Computed values

compound	space group	case	experiment	functional	volume [A^3/atom]
Sr2Mg3As2O2	I4/mmm	-	-	MACE-MPA-0 (machine-learned potential)	19
IrCoNi2Si4	Pm	-1.2% biaxial strain in the (001) plane	-	DFT-PBE	13
Hg4S2SeTe	P3m1	-1% biaxial strain in the (11-20) plane	-	PET-OMat-S (machine-learned potential)	30
MnTe	F-43m	at 3 GPa	MnTe (P63/mmc) at ambient pressure: volume = 25.25 Å³/atom (diffraction)	DFT-PBE	30
HfCo6Ge3Si3	P-6m2	-	-	DFT-r2SCAN	12
Ta3CN2	C2/m	-0.5% uniaxial strain along [100]	-	PET-OMAD-S (machine-learned potential)	11
Ni3Fe	R-3m	at 6 GPa	Ni3Fe (Pm-3m) at ambient pressure: volume = 11.14 Å³/atom (diffraction)	DFT-PBEsol	10
ordered Ga0.5Al0.5P	P-4m2	+0.5% biaxial strain in the (001) plane	-	rSCAN	21
Ru	Fm-3m	-	Ru (P63/mmc): volume = 13.57 Å³/atom (diffraction)	AM05	13
ZrSi2O6	C222	at 3 GPa	-	PET-OMAD-S (machine-learned potential)	17
Mn4Fe3AgO12	Im-3	-	-	PBE+U	10
InSb	Pmmn	+1% biaxial strain in the (100) plane	unstrained InSb (F-43m): volume = 33.98 Å³/atom (diffraction)	DFT-PBE	29
ZrTi3O8	C222	-	-	DFT-r2SCAN	12
AgNi2Al	F-43m	-	-	DFT-PBE	13
TiGeO4	Pmmm	-2% uniaxial strain along [100]	-	PET-MAD-S 1.6 (machine-learned potential)	10
Zn2Cd2SeTe3	R3m	-3.6% biaxial strain in the (0001) plane	-	MACE-MPA-0 (machine-learned potential)	30
Zr2CS MAX phase	P63/mmc	-	volume = 15.12 Å³/atom (diffraction)	DFT-r2SCAN	16
Li2PbGeSe4	I-4	-	-	SevenNet-0+D3(BJ) (machine-learned potential)	27
ordered Ga0.5Al1.5O3	R3	+1.5% biaxial strain in the (11-20) plane	-	DFT-PBEsol	9
CaGa2P2	P63/mmc	at 1 GPa	-	DFT (LDA)	20
CsRbCa2Cl6	P4/mmm	-	-	DFT-PBEsol	30
MgAl2SnO6	P-3m1	-1% biaxial strain in the (0001) plane	-	MACE-MPA-0+D3(BJ) (machine-learned potential)	11
Zn2SnGeO6	R3	at 4 GPa	-	MACE-MPA-0 (machine-learned potential)	11
Fe7IrMnNi5	P4mm	-	-	MACE-MPA-0 (machine-learned potential)	12
La7Pd3	P63mc	-	-	MACE-MPA-0 (machine-learned potential)	31
TaVO5	P4/nmm	-	TaVO5 (Pnma): volume = 16.19 Å³/atom (diffraction)	DFT-PBEsol	13
Al2NP	P3m1	+2% biaxial strain in the (0001) plane	-	DFT-PBEsol	15
MgCoVO4	Pnma	-	-	PBE+U	10
4H-SiC	P63mc	started as P63mc	SiC (R3m): volume = 10.35 Å³/atom (diffraction)	DFT-PBE	11
MgZn2O3	I-4m2	+2.4% biaxial strain in the (001) plane	-	revPBE	13
CoNi3Si8	Pmmm	at 15 GPa	-	GFN1-xTB (tight binding)	13
CdZnS2	P-6m2	-	-	rev-vdW-DF2	26